DFT results

Ba2ZnMoO6 (Fm-3m), at 4.5 GPa
functional: PET-OMat-S (machine-learned potential)
atomic volume: 13.4 Å^3/atom

ZrHfCN (#160), -2.4% equibiaxial strain in (10-10)
functional: PBEsol
near-Fermi-level density of states (DOS, window half-width ≈ 0.2 eV): 0.240 states/eV per atom
Fermi-surface average of vF: 8.558 10⁵ m/s
energy difference ΔE with respect to the unstrained lattice: 25.72 meV atom⁻¹
average in-plane stress (tensile positive): -14.66 GPa

Cr3Si-type PtNb3, -2% uniaxial strain parallel to [110]
functional: PBEsol
calculated energy band gap: 0.00 eV
measured: unstrained PtNb3 (A15, Pm-3n): band gap = 0 eV (a metal, no gap)

TiO2 (Pnma), -4.5% biaxial strain in the (001) plane
functional: PBEsol
remark: doubtful
frequency of the lowest Γ-point optical mode (negative values denote imaginary frequencies): 30.54 cm⁻¹

Pu2C3-type La2C3
functional: r²SCAN
calculated energy band gap: 0.00 eV
measured: band gap = 0 eV (a metal, no gap)

ZrPbCO (#156)
functional: LDA
atomic volume: 18.4 Å^3/atom

rutile SnO2 (P42/mnm), +2.4% biaxial strain in the (110) plane
functional: PBE
atomic volume: 13.1 Å^3/atom
measured: unstrained SnO2 (P42/mnm): volume = 11.92 Å³/atom (diffraction)

Cd2BaP2 (#164)
functional: LDA
atomic volume: 24.0 Å^3/atom